Calculated properties

Pb₂PtSn₃O₁₂ (P2/c, no. 13) | the study of doping limits (r2SCAN+rVV10, against HSE06's band edges) | p-type doping limit above the VBM: 0.02 eV | CBM energy minus n-type Fermi-level pinning energy: -1.47 eV
Pd₅B₂(100) surface (C2/c, no. 15), slab: large | BEEF-vdW, on RPBE's structures | adsorption energy ΔE_H calculated with the BEEF-vdW functional: -0.03 eV | adsorption energy ΔE_S calculated with the BEEF-vdW functional: -1.18 eV | difference in adsorption energies ΔE_ads(H) − ΔE_ads(S) at the BEEF-vdW level: 1.14 eV
PdZr₈P₄Se₈ (R3̄m, no. 166) | r2SCAN meta-GGA | cell volume per atom: 22 Å^3/atom
Rb₃Bi₂(PO₄)₃ (Ia3̄d, no. 230) | HSE06 hybrid DFT | computed energy band gap: 3.8 eV
Ac₂GaVO₆ (I4/m, no. 87) | HSE06 hybrid DFT | computed Eg (direct): 2.90 eV | density: 9.00 g/cm^3 | formation energy ΔEcp relative to the most competing phases: 4 meV atom⁻¹
MgHg₂Se₂S (Cmc2₁, no. 36) | HSE06 hybrid DFT | Nv*K* for holes (HSE06): 0.9 | minimum effective mass of holes over all directions at the HSE06 level: 0.59 m_0 | mh* in the heaviest direction (HSE06): 1.54 m_0 | minimum same-k energy spacing between the topmost valence band and the next near the valence band maximum in HSE06: 0.04 eV | assured Nv*K* for holes (HSE06): 0.9 | assured valence-band density of states effective mass at the HSE06 level: 0.85 m_0
GaAl₄N₅ (I4̄, no. 82) | HSE06 hybrid DFT | computed energy band gap: 4.6 eV
GaAl₃O₆(201̄) surface (Cm, no. 8) | r2SCAN meta-GGA | surface formation energy: 1.4 J/m2
Sr₂Mg₂CuAs₃ (P6₃/mmc, no. 194) | r2SCAN+rVV10 | formation enthalpy: -1.1 eV/atom
BaSrTeSe (R3m, no. 160) | HSE06 hybrid DFT | computed energy band gap: 2.4 eV
NiRhPb3 (Pnma), (100) surface | r2SCAN meta-GGA (remark: on (100), S next to Pb, H to Rh) | activation barrier Ea for dissociative adsorption of H₂S(g) calculated with the r2SCAN functional: 0.21 eV | r2SCAN activation energy for dissociation of adsorbed H₂S: 0.36 eV | r2SCAN TS energy for H₂S dissociation relative to the gas-phase molecule and clean surface: 0.21 eV | E_ads(dissociated H₂S, adjacent fragments, r2SCAN): -0.46 eV
Cs3SiF7 (P4/mbm), face: (0 0 1) | r2SCAN+rVV10 | area fraction of {001} facets in the Wulff shape: 2 %
Li₁₃Pd₁₀H₁₃ (Pmmm, no. 47) | r2SCAN meta-GGA | formation enthalpy: -0.4 eV/atom
Ba₃MoN₄ (Pbca, no. 61), substitutional carbon impurity at the nitrogen site (C_N) | r2SCAN, against HSE06's band edges | donor transition level below the conduction band minimum: 1.25 eV | deepest defect transition level, from the nearer of the VBM and CBM: 1.25 eV | dopant acceptor ionization energy EA − EV: 1.55 eV
CuMn₂CrO₆ (C2/m, no. 12) | r2SCAN meta-GGA | K0: 91 GPa
Mg12Zn3ReTe16 (I-43m) | r2SCAN+rVV10 | computed energy band gap: 1.6 eV
K₆Fe₆SnSi₁₇O₄₈ (P1, no. 1), neutral oxygen vacancy (V_O), O-rich | r2SCAN+U | energy of formation: 2.6 eV
Sr3Al2Ge3O12 (Ia-3d) | HSE06 hybrid DFT | magnetization M: 0.0 Bohr magnetons per atom
Sb₂SeS₂ (C2/m, no. 12) | r2SCAN+rVV10 | computed Eg (direct): 1.54 eV [observed: Sb2SeS2 (alloy, Pnma): band gap = 1.42 eV (film, optical transmission)]
Ti3V3Ni16Si7 (Fmm2) | r2SCAN meta-GGA | formation enthalpy: -0.6 eV/atom
Zn₂₃Cr₇TiSnN₃₂ (Cm, no. 8) | HSE06 hybrid DFT | computed energy band gap: 2.1 eV
PbHfO4 (P2/c), (120) surface | r2SCAN meta-GGA | surface formation energy: 1.2 J/m2
Y2Hf2N3 (R-3m) | r2SCAN meta-GGA | cell volume per atom: 15 Å^3/atom
CaMg₉Si₁₀As₂₀ (I4̄, no. 82) | the study of doping limits (r2SCAN, against HSE06's band edges) | p-type doping limit above the VBM: 0.67 eV | CBM energy minus n-type Fermi-level pinning energy: 0.61 eV | doping limit (lesser of n-type and p-type): 0.61 eV